r2SCAN predicts that tetragonal Sr4BaS5 (I4/mmm, No. 139) has an atomic volume of 28.8 Å³ per atom.

HISS predicts that triclinic V2Al3 (P-1, No. 2) has an atomic volume of 14.1 Å³ per atom.

r2SCAN+D3(BJ)-ATM gives tetragonal YHfTaO6 (P4_2nm, No. 102) an atomic volume of 12.9 Å³ per atom.

LDA gives cubic MgYCu4 (F-43m, No. 216) an atomic volume of 14.5 Å³ per atom.

PBEsol gives tetragonal Pd3Au (I4/mmm, No. 139) an atomic volume of 15.1 Å³ per atom.

HSE06 predicts that orthorhombic LaYPtZn (Amm2, No. 38) has an atomic volume of 24.8 Å³ per atom.

LDA gives orthorhombic TiV2Ga3 (Cmmm, No. 65) (+2.4% uniaxial strain along [010]) an atomic volume of 13.7 Å³ per atom.

In experiments on BiNbO4 (P-1), the volume is 13.55 Å³/atom (diffraction). r2SCAN+SOC predicts that monoclinic bismuth orthoniobate (BiNbO4) (C2, No. 5) has an atomic volume of 15.5 Å³ per atom.

MS0 predicts that orthorhombic Mg2SnTe3 (Immm, No. 71) has an atomic volume of 28.2 Å³ per atom.

When Ta2Ni (I4/mcm) is measured, the volume is 15.55 Å³/atom (diffraction). MS-PBEl predicts that CuAl2-type Ta2Ni (I4/mcm, No. 140) has an atomic volume of 15.3 Å³ per atom.

r2SCAN gives tetragonal Fr2NbOF5 (I4mm, No. 107) (-4.5% uniaxial strain along [100]) an atomic volume of 22.7 Å³ per atom.

SevenNet-l3i5 (machine-learned potential) predicts that orthorhombic CaInCl3 (Cmcm, No. 63) has an atomic volume of 29.6 Å³ per atom.

In experiments on unstrained VB (Cmcm), the volume is 9.16 Å³/atom (295 K, diffraction). AM05 predicts that CrB-type vanadium monoboride (+2.4% biaxial strain in the (100) plane) has an atomic volume of 9.2 Å³ per atom.

SG4 predicts that Li2Ba2SbBi (P-6m2) has an atomic volume of 31.4 Å³ per atom.

r2SCAN+D3(BJ) predicts that LiBiOSe (P4/nmm) (-0.75% biaxial strain in the (001) plane) has an atomic volume of 17.3 Å³ per atom.

rSCAN gives zincblende beryllium telluride an atomic volume of 22.6 Å³ per atom.

In the lab, unstrained In2Te3 (F-43m) shows a volume of 35.18 Å³/atom (diffraction). HSE06+D3(BJ) predicts that Bi2Te3-type indium sesquitelluride (R-3m, No. 166) (+4.5% uniaxial strain along [11-20]) has an atomic volume of 29.3 Å³ per atom.

r2SCAN predicts that ilmenite-type MnNiO3 (R-3) has an atomic volume of 9.3 Å³ per atom.

PET-MAD-S 1.6 (machine-learned potential) gives Ta3W2Rh (P4/mmm) an atomic volume of 16.5 Å³ per atom.

r2SCAN-L gives ZrRhNiZn (F-43m) an atomic volume of 15.0 Å³ per atom.

When Ni3Sn (Fm-3m) is measured, the volume is 13.37 Å³/atom (diffraction). r2SCAN gives tetragonal Ni3Sn (I4/mmm, No. 139) an atomic volume of 12.6 Å³ per atom.

r2SCAN+D3(BJ)-ATM predicts that NaAlPoTe (Ima2) has an atomic volume of 29.8 Å³ per atom.

MACE-MPA-0 (machine-learned potential) gives tetragonal Cu2GaAl3 (P-4m2, No. 115) an atomic volume of 16.2 Å³ per atom.

PBEsol gives RbCd2BO3Br2 (R32) an atomic volume of 26.8 Å³ per atom.

HSE06 gives Sc2CH2 (P-3m1) (+1% biaxial strain in the (0001) plane) an atomic volume of 10.9 Å³ per atom.

LDA gives tetragonal MgZnGeSiP4 (I-4, No. 82) an atomic volume of 19.8 Å³ per atom.

HISS gives In3Al2AsSb4 (R3m) an atomic volume of 30.8 Å³ per atom.

rVV10 predicts that orthorhombic TiTeS2 (Pmn2_1, No. 31) has an atomic volume of 22.0 Å³ per atom.

PET-OMat-S (machine-learned potential) gives cubic SrPbFeBiO6 (F-43m, No. 216) (remark: not the ground state) an atomic volume of 14.0 Å³ per atom.

r2SCAN+D3(BJ) gives orthorhombic Al5PAsSb3 (Imm2, No. 44) (at 3 GPa) an atomic volume of 24.7 Å³ per atom.

r2SCAN+rVV10 gives tetragonal Ba2CuO2F2 (I4/mmm, No. 139) an atomic volume of 15.7 Å³ per atom.

LDA predicts that tetragonal Ta2WSi2 (P4/mbm, No. 127) has an atomic volume of 14.7 Å³ per atom.